{"compound": "C7H8N2O2", "space_group": "Cc", "method": "r²SCAN+D3(BJ)", "volume [Å³ per atom]": 8.8, "observed": "volume 9.56 Å³/atom (150 K, diffraction)"}